DFT results

K2Mo3O10 (C2/c) by r2SCAN+rVV10 => energy of formation -2.22 eV per atom
orthorhombic BiSeI (Pnma) by r2SCAN+rVV10 => energy of formation -0.48 eV per atom [lab value: formation enthalpy -102.7 kJ/mol, or -0.3548 eV/atom (powder, 298 K, EMF of concentration cells)]
cubic Na2ZnH4 (Fd-3m) by DFT-r2SCAN => energy of formation -0.15 eV per atom
BaCN2 (I4/mcm) by DFT-r2SCAN => energy of formation -0.94 eV per atom [lab value: BaCN2 (phase not stated): formation enthalpy -63.6 kcal/mol, or -0.689 eV/atom (298 K)]
tetragonal LiMgAg (I4mm) by DFT-PBEsol => energy of formation -0.19 eV per atom
rhombohedral SrSmO(BO3) (R32) by DFT-PBEsol => energy of formation -3.08 eV per atom
tetragonal KHg2Tl2 (I4/mmm) by DFT-r2SCAN => energy of formation -0.15 eV per atom
monoclinic ZnBe4S5 (C2) by DFT-HSE06 => energy of formation -1.13 eV per atom
monoclinic CsCl2F7 (C2/m) by DFT-HSE06 => energy of formation -1.05 eV per atom
tetragonal CaZnNF (P4/nmm) by DFT-r2SCAN => energy of formation -1.76 eV per atom
Sr2BN2(N3) (C2/m) by DFT-HSE06 => energy of formation -0.67 eV per atom
SrLaSn2As3 (R3m) by r2SCAN+rVV10 => energy of formation -0.96 eV per atom